{"compound": "O8SiZr3", "space_group": "P-43m, No. 215", "system": "uniaxial strain ε = +3.6% along [110]", "method": "DFT (PBE)", "theoretical Eg [eV]": 3.6}
{"compound": "Al4HgSe8V", "space_group": "F-43m, No. 216", "method": "DFT (PBEsol)", "volume per atom [Å3/atom]": 22}
{"compound": "Li8PtO6", "space_group": "R-3", "method": "DFT (PBEsol)", "length of lattice vector a [Å]": 5.405, "length of lattice vector c [Å]": 14.93, "mass density [g cm⁻³]": 4.570, "mean NN distance [Å]": 1.915, "minimum first-shell coordination distance d_min of O [Å]": 1.873, "longest O bond length in the first coordination shell [Å]": 2.338, "experiment": "a = 5.415, c = 15.014 Å (Li8SnO6 type)"}
{"compound": "elemental mercury", "space_group": "P6/mmm, No. 191", "method": "DFT (PBE)", "remark": "doubtful", "orientationally averaged unscreened plasma frequency [eV]": 3.576, "basal-plane Drude plasma energy ħω_p [eV]": 3.914, "c-axis Drude plasma frequency [eV]": 2.778, "orientationally averaged ρλ figure of merit [10⁻¹⁶ Ω m²]": 39.47, "resistivity–mean free path product in the basal plane [10⁻¹⁶ Ω m²]": 34.55, "c-axis resistivity–mean free path product [10⁻¹⁶ Ω m²]": 55.20}
{"compound": "AsNbO4", "space_group": "Pnna, No. 52", "method": "DFT (r2SCAN)", "volume per atom [Å3/atom]": 13}
{"compound": "CoNiSi4", "space_group": "R-3m, No. 166", "system": "+2% (10-10) biaxial strain, out-of-plane dimension fixed", "method": "GFN1-xTB (tight binding)", "strain energy [meV atom⁻¹]": 9.193, "average in-plane stress (σxx + σyy)/2 (tensile > 0) [GPa]": 4.796}
{"compound": "cubic zirconium dioxide", "method": "DFT (PBEsol)", "conduction-band effective mass [m_e]": 0.76}
{"compound": "GaMn3", "space_group": "Pm-3n, No. 223", "method": "WC", "remark": "not the ground state; doubtful", "density of states within about 0.2 eV of the Fermi energy [states/eV per atom]": 1.420, "near-EF spin polarization [%]": 32.30, "max. atomic spin moment ms [Bohr magnetons]": 0.377, "experiment": "GaMn3 (I4/mmm): ordered moment 3 μB (powder, for Mn, neutron diffraction)"}